First-principles data

Fe2GaSb (space group P21), -1.6% biaxial strain parallel to (001) / PBE / net moment 0.62 μB/atom
WSnS2Te2 (space group Cm) / PBE+D3(BJ) / lattice constant a 25.89 Å / lattice constant b 3.549 Å / lattice constant c 6.322 Å / density 7.326 g/cm³ / mean distance to the nearest neighbour 2.612 Å / β of the conventional cell 103.9 °
alpha-LiH2N / PBEsol / mean electron mass 0.55 m_e
2H-WSe2, +1% biaxial strain parallel to (0001) / optB88-vdW (remark: without LO-TO splitting) / top optical phonon 292 cm-1; vs lab value: unstrained WSe2 (P63/mmc): highest zone-centre phonon = 310 cm⁻¹ (resonant Raman scattering)
SbNi3O6 (space group R3) / r2SCAN / net moment 0.50 μB/atom
K2BrI (space group P4/mmm) / RPBE (remark: without LO-TO splitting) / top optical phonon 124 cm-1
HfZrN2 (space group Pmmn) / PBEsol / volume 11.6 Å³/atom
Au2SiPSb (space group Amm2) / r2SCAN / calculated band gap 0.00 eV
In2TeSe (space group R3m) / PBE+D3(BJ) (remark: without LO-TO splitting) / top optical phonon 208 cm-1
NiLiF3 (space group Pm-3m) / PBEsol (remark: doubtful) / shear modulus (Hill average) 25.78 GPa / Young's modulus (Hill average) 71.08 GPa / elastic constant C11 171.4 GPa / elastic constant C12 60.94 GPa / elastic constant C44 14.60 GPa / Poisson's ratio (Hill average) 0.379
Na2La2Ti3O10 (space group I4/mmm), +3% biaxial strain in the (001) plane / PET-OMAD-S (machine-learned potential) / energy relative to the unstrained cell 15.98 meV/atom / mean in-plane stress, positive in tension 6.610 GPa
InGa2Al3As6 (space group Cm) / r2SCAN+rVV10 / calculated smallest direct gap 1.321 eV